When Cd₆HgTe₇ (R3m) (uniaxially strained by +1.5% along [0001]) is calculated with DFT (PBE), the calculated bandgap energy is 0.17 eV.
When GaAlN2 (R-3m) is calculated with DFT (PBEsol), the crystallographic density Dx is 5.841 g/cm^3, the nearest-neighbor distance averaged over all atoms is 2.056 Å, the a-axis length is 2.927 Å, the length of lattice vector c is 14.34 Å and the ⟨dNN⟩ (Ga site, 6-fold coordination) is 2.098 Å.
When Al₄P₃As (I4̄2m) ((001) biaxial strain, ε = -0.5%) is calculated with rSCAN, the directionally averaged hole effective mass (harmonic mean) is 0.358 mₑ, the total energy per atom referenced to zero strain is 0.478 meV per atom and the direction-averaged in-plane stress σip (positive for tension) is -0.685 GPa.
We ran SevenNet-l3i5 (machine-learned potential) on zirconium titanate (ZrTiO₄) (P4̄m2) and found that its formation energy per atom is -3.05 eV atom⁻¹. In the lab, ZrTiO4 (alloy, Pbcn) shows a formation enthalpy of -2024 kJ/mol (298.15 K, oxide-melt solution calorimetry).
We ran DFT (PBEsol) on a two-dimensional (2D) nanosheet of SnGePCl (biaxial strain ε∥ = +2.25%) and found that its nearest-neighbor distance averaged over all atoms is 2.502 Å, its out-of-plane distance between the outermost atoms is 8.178 Å, its shortest Ge nearest-neighbour distance is 2.432 Å and its distance from Ge to its farthest first-shell neighbor is 2.549 Å.
We ran DFT (PBEsol) on tetragonal tungsten disilicide (I4/mmm) (uniaxially strained by -2.4% along [110]) and found that its a-axis length is 3.170 Å, its length of lattice vector c is 7.854 Å, its crystallographic density Dx is 10.10 g/cm^3, its nearest-neighbor distance averaged over all atoms is 2.566 Å, its shortest Si nearest-neighbour distance is 2.566 Å and its distance from Si to its farthest first-shell neighbor is 2.628 Å. Experiment gives unstrained WSi2 (tetragonal, I4/mmm) a = 3.211 Å and a density of 9.87 g/cm³ (theoretical density).
When a two-dimensional (2D) nanosheet of arsenic(III) sulfide (As₂S₃) (uniaxial strain of -1% in the sheet plane, transverse to the shortest primitive vector) is calculated with PBEsol+D3, the ionization energy is 5.51 eV.
When indium antimonide (InSb) (P6₃/mmc) is calculated with DFT (r2SCAN), the crystallographic density Dx is 6.876 g/cm^3, the nearest-neighbor distance averaged over all atoms is 3.058 Å, the a-axis length is 4.259 Å, the length of lattice vector c is 7.274 Å and the shortest distance between indium and a neighbouring atom is 3.058 Å. In the lab, InSb (cubic, F-43m) shows a density of 5.78 g/cm³.
We ran DFT (LDA) on CoAgAl₂ (P4/mmm) (ferromagnetic (100) sheets with alternating magnetization) and found that its calculated bandgap energy is 0.00 eV.
When ZrTi₃O₈ (Immm) is calculated with LAK (remark: doubtful), the electron effective mass is 1.10 mₑ.
We ran DFT (PBE) on LaGaSe₃ (Pm3̄m) and found that its mean atomic volume is 25.1 A^3/atom.
When AgHg₂N (P4/mmm) is calculated with DFT (PBEsol), the bulk modulus B0 is 42 GPa.
We ran DFT (PBE) on Cs₂InAlH₆ (Fm3̄m) and found that its mean atomic volume is 17.6 A^3/atom.
When Ga4C (P-43m) is calculated with rev-vdW-DF2, the mean atomic volume is 16.3 A^3/atom.
We ran PET-MAD-S 1.6 (machine-learned potential) on Si₂GeSn (Pm) (+4.5% (010) biaxial strain, out-of-plane dimension fixed) (remark: without LO-TO splitting) and found that its maximum zone-center phonon frequency (no LO-TO splitting) is 404 cm^-1.
When MgSn₃O₄ (Cm) is calculated with DFT (r2SCAN), the directionally averaged hole effective mass (harmonic mean) is 1.177 mₑ.
When NbMn₂Al (Fm3̄m) ((001) biaxial strain, ε = +1%) is calculated with DFT (PBEsol), the mean atomic volume is 13.2 A^3/atom.
When Co₂Al (P3̄m1) is calculated with SevenNet-l3i5 (machine-learned potential), the bulk modulus B0 is 224 GPa.
We ran WC on HfWN₂ (P6̄m2) and found that its D(E) averaged from about 0.2 eV below to about 0.2 eV above EF is 0.295 states/eV per atom.
When Hf₅Nb₃C₈ (P4/mmm) ((100) biaxial strain, ε = -0.75%) is calculated with DFT (PBEsol), the calculated bandgap energy is 0.00 eV.
When ZnSiO3 (Pbcm) is calculated with DFT (PBEsol), the mean atomic volume is 14.0 A^3/atom. Experimentally, ZnSiO3 (C2/c) has a volume of 11.05 Å³/atom (diffraction).
We ran DFT (LDA) on GST124 (GeSb₂Te₄) (R3m) (applied [11̄00]–[112̄0] shear of +1.8%) and found that its total energy per atom referenced to zero strain is 0.992 meV per atom and its shearing stress (τ) is 0.589 GPa.
When In2AuSb3 (P-3m1) (on the lattice of In2GaSb3) is calculated with DFT (PBEsol), the D(E) averaged from about 0.2 eV below to about 0.2 eV above EF is 0.528 states/eV per atom.
When CuGaAsCl (Cc) (-1.5% uniaxial strain along [010]) is calculated with MACE-MPA-0 (machine-learned potential), the mean atomic volume is 23.9 A^3/atom.